{"formula": "tetragonal Mg₂Hg", "sg": "P4/nmm", "xc": "DFT-r2SCAN", "atomic volume [A^3/atom]": 21.9, "experiment": "Mg2Hg (Pnma): volume 21.05 Å³/atom (diffraction)"}
{"formula": "Li3HSe", "sg": "Pm-3m", "xc": "DFT-r2SCAN", "atomic volume [A^3/atom]": 12.2}
{"formula": "TaSeS", "sg": "P63mc", "xc": "vdW-DF3-opt2", "atomic volume [A^3/atom]": 20.2}
{"formula": "monoclinic Lu₂ZrF₁₀", "sg": "P2₁", "xc": "DFT-r2SCAN", "atomic volume [A^3/atom]": 16.1}
{"formula": "monoclinic Ba₈CaTe₃O₁₈", "sg": "C2/c", "xc": "DFT-r2SCAN", "atomic volume [A^3/atom]": 15.9}
{"formula": "orthorhombic NaCaAs", "sg": "Pnma", "xc": "r2SCAN+rVV10", "atomic volume [A^3/atom]": 24.1}
{"formula": "hexagonal La₂ThBe₃Si₃", "sg": "P6₃/mcm", "xc": "DFT-r2SCAN", "atomic volume [A^3/atom]": 20.0}
{"formula": "LiCuSb", "sg": "P63mc", "xc": "DFT-r2SCAN", "atomic volume [A^3/atom]": 18.0}
{"formula": "rhombohedral Li₂HCl₃", "sg": "R3̄m", "xc": "vdW-DF-cx", "atomic volume [A^3/atom]": 17.3}
{"formula": "orthorhombic NaSrPO₄", "sg": "Pnma", "xc": "r2SCAN+rVV10", "atomic volume [A^3/atom]": 14.2}
{"formula": "LiBH4", "sg": "F-43m", "xc": "rev-vdW-DF2", "atomic volume [A^3/atom]": 8.2}
{"formula": "NaMgBi", "sg": "Pnma", "xc": "r2SCAN+rVV10", "atomic volume [A^3/atom]": 27.5}